Calculated properties

Se3Cl2 in P2_1/c, No. 14, -2.4% strain applied along the [100] axis | PBE+D3(BJ) | energy relative to the unstrained cell 1.180 meV/atom | uniaxial stress, positive in tension -0.604 GPa
KLiSnN2 in P-4m2, No. 115 | PBEsol+D3(BJ) | volume 16.4 Å³/atom
CdZn3O4 in Cm, No. 8, (001) plane strained biaxially by +3.6%, remaining dimensions unchanged | PET-OMat-S (machine-learned potential) | energy relative to the unstrained cell 25.61 meV/atom | mean in-plane stress, positive in tension 7.828 GPa
Re4S5SeTe2 in P3m1, at 2 GPa | PBE+D3(BJ) | density of states within about 0.4 eV of the Fermi level 0.670 states/eV per atom
cubic cesium lead trichloride | DFT (PBE) | lattice constant a 5.729 Å | density 3.943 g/cm³ | mean distance to the nearest neighbour 3.102 Å | shortest distance from Pb to another atom 2.864 Å; vs measured: a = 5.61 Å (cubic perovskite), density 4.168 g/cm³ (cubic perovskite, 323 K, X-ray)
Ru2Pd2GeSi3 in Pm, No. 6 | LAK (remark: doubtful: it includes the strain energy of another functional's geometry) | energy of formation -0.42 eV/atom
Ti2HgC2 in P4mm, No. 99 | DFT (LDA) | energy of formation 0.04 eV/atom
TiNbCu4 in F-43m | MACE-MPA-0 (machine-learned potential) | lowest optical phonon at the zone centre (negative if imaginary) 83.61 cm⁻¹
SrLuGaO4 in I4mm, No. 107 | MACE-MPA-0 (machine-learned potential) | energy of formation -2.79 eV/atom
GeC2O6 in C2, No. 5 | DFT (PBE) | hole mass (harmonic mean over directions) 2.059 m_e | shear modulus (Hill average) 75.22 GPa | Young's modulus (Hill average) 187.0 GPa | Poisson's ratio (Hill average) 0.243 | longitudinal speed of sound in a polycrystal 7.605 km/s
Ti2SiGe in Pmmm, -0.5% biaxial strain in the (001) plane | DFT (PBEsol) | volume 14.9 Å³/atom
MgCdSe2 in R3m, No. 160 | PET-MAD-S 1.6 (machine-learned potential) (remark: without LO-TO splitting) | top optical phonon 289 cm-1
Co2FeAl in Cmmm, No. 65, Cmmm ordering, 67% unlike pairs | EAM (force field) | bulk modulus 148 GPa
hexagonal diamond silicon in P6_3/mmc, No. 194, biaxially strained by -0.5% in the (10-10) plane | DFT (PBEsol) | volume 20.0 Å³/atom; vs measured: unstrained Si (Fd-3m): volume 20.02 Å³/atom (298 K, diffraction)
TaSiC2 in P3m1 | SevenNet-0 (machine-learned potential) | elastic constant C44 54.70 GPa | Poisson's ratio (Hill average) 0.347 | longitudinal speed of sound in a polycrystal 6.191 km/s | transverse speed of sound in a polycrystal 2.999 km/s | elastic Debye temperature 436.0 K
titania in P3_221, No. 154, biaxially strained by +1.6% in the (0001) plane | DFT (PBE) | energy relative to the unstrained cell 2.118 meV/atom | mean in-plane stress, positive in tension 1.114 GPa
HfZrS4, two-dimensional crystal, biaxially strained in plane by +3% | r2SCAN+rVV10 | ionization energy 6.95 eV
SnSi5 in C2/m, No. 12, biaxially strained by +1.5% in the (100) plane | r2SCAN+rVV10 | calculated smallest direct gap 0.720 eV
BaSrZr2O6 in P4/mmm, No. 123 | DFT (PBE) (remark: doubtful: it includes the strain energy of another functional's geometry) | energy of formation -3.39 eV/atom
lanthanum copper oxyselenide in P4/nmm, No. 129, biaxially strained by +2% in the (110) plane | DFT (PBE) | calculated band gap 1.37 eV; vs measured: unstrained LaCuOSe (ZrCuSiAs type, P4/nmm): band gap 2.8 eV
CsK3Cl4 in R-3m, No. 166, uniaxial ε_[11-20] = -2.4%, ε_⊥ = 0 | PBE+D3(BJ) | mean electron mass 0.44 m_e
AgIn in P-6m2 | DFT (PBEsol) | lowest optical phonon at the zone centre (negative if imaginary) 75.70 cm⁻¹
InSbSe2Te in R3m, No. 160 | DFT (LDA) (remark: doubtful: the gap is so narrow that the bands may be crossed or inverted) | calculated band gap 0.09 eV
Ga2Al3Sb5 in Imm2, No. 44, (100) plane strained biaxially by -2.25%, remaining dimensions unchanged | DFT (PBEsol) | hole mass (harmonic mean over directions) 0.149 m_e | energy relative to the unstrained cell 12.60 meV/atom | mean in-plane stress, positive in tension -3.182 GPa
CuGaCd in Pmmm, No. 47, biaxially strained by -2.25% in the (001) plane | DFT (PBEsol) | density of states within about 0.2 eV of the Fermi level 0.301 states/eV per atom | mean Fermi velocity 10.60 10⁵ m/s
potassium hexachloroniobate(V) in F-43m, No. 216 | PET-MAD-S 1.6 (machine-learned potential) (remark: doubtful: it includes the strain energy of another functional's geometry) | energy of formation -1.73 eV/atom
Sr2HfTaO6 in C2/m, No. 12 | vdW-DF-C09 | volume 13.3 Å³/atom
Nb3Co3Ge2Si in P-62m, No. 189 | DFT (PBEsol) (remark: doubtful) | net moment 0.16 μB/atom
zinc-blende InAs in F-43m, -3% biaxial strain in the (001) plane | GFN1-xTB (tight binding) | energy relative to the unstrained cell 7.205 meV/atom | mean in-plane stress, positive in tension -1.415 GPa
InGa3Al2N6 in R3 | DFT (PBEsol) | hole mass (harmonic mean over directions) 0.506 m_e
manganese(II) titanate in Imma, No. 74 | DFT (r2SCAN) (remark: not the ground state) | calculated band gap 1.28 eV
KYS2 in R-3m, No. 166 | HSE06@PBE | calculated smallest direct gap 4.207 eV